Simulation summary

Compound & Symmetry & System & Functional & Remark & Result & experiment \\
\hline
sodium chromium oxide (Na2CrO4) & Cmcm & - & HSEsol & - & theoretical direct gap Eg,dir 4.109 eV & - \\
ordered Hg0.5Zn0.5S & R3m & -0.8% biaxial strain in the (11-20) plane & GGA-PBE & - & mean atomic volume 23 Å³/atom & - \\
ordered W0.5Mo0.5S1.5Se0.5 & Cm & +1.5% biaxial strain in the (100) plane & GGA-PBE & - & direction-averaged hole mass mh (harmonic mean) 0.717 m_e & - \\
La2InAl2Sb & Imm2 & - & PET-OMat-S (machine-learned potential) & - & mean atomic volume 27 Å³/atom & - \\
lanthanum manganese iron germanide (LaMnFeGe2) & I-4m2 & +3% uniaxial strain along [110] & GGA-PBE & doubtful & mean transverse strain ε_trans -0.575 % & - \\
FeKSi2O6 & C2/c & - & PBE+U & - & net magnetic moment μ 0.0 μB/atom & - \\
ZrSnS3Se & P3m1 & - & PBE+D3(BJ) & - & a-axis length 3.673 Å; lattice constant c 11.75 Å; ρ 4.657 g/cc; mean nearest-neighbour distance 2.587 Å; shortest Se nearest-neighbour distance 2.689 Å; longest Se bond length in the first coordination shell 2.689 Å & - \\
lithium iron phosphide (LiFeP) & P4/nmm & - & r²SCAN & - & a-axis length 3.672 Å; lattice constant c 5.836 Å; ρ 3.958 g/cc; mean nearest-neighbour distance 2.333 Å & a = 3.696 Å (single crystal) \\
CsLaMoO5 & P4/nmm & at 6 GPa & GGA-PBEsol & doubtful & electron effective mass m* 5.00 m_e & - \\
SiCO4 & P2 & +1.5% biaxial strain in the (001) plane & SevenNet-0 (machine-learned potential) & - & strain energy Es 2.430 meV per atom; average in-plane stress (tensile positive) 2.563 GPa & - \\
Au-In-Sn compound Au3In4Sn2 & P-3m1 & P-3m1 order with 33% unlike pairs & GGA-PBE & - & near-Fermi-level density of states (DOS, window half-width ≈ 0.2 eV) 0.355 states/eV per atom & - \\
Th-Au compound ThAu & Cmcm & +1.5% biaxial strain in the (001) plane & r²SCAN+D4 & - & near-Fermi-level density of states (DOS, window half-width ≈ 0.2 eV) 1.046 states/eV per atom; mean Fermi speed 3.389 10⁵ m/s & - \\
Lu2ZrN2S2 & P-6m2 & - & GGA-PBE & - & direction-averaged hole mass mh (harmonic mean) 0.258 m_e & - \\
SnSe2O6 & Pa-3 & +1.5% uniaxial strain along [001] & r²SCAN & - & strain energy Es 0.265 meV per atom; uniaxial stress (+ tensile, − compressive) 0.486 GPa & - \\
tin cadmium selenide (SnCdSe2) & R3m & - & PBE+SOC & - & direction-averaged hole mass mh (harmonic mean) 0.652 m_e & - \\
ordered Mg0.5Hg0.25Zn0.25O & I4mm & - & DFT-LDA & - & near-Fermi-level density of states (DOS, window half-width ≈ 0.4 eV) 0.070 states/eV per atom & - \\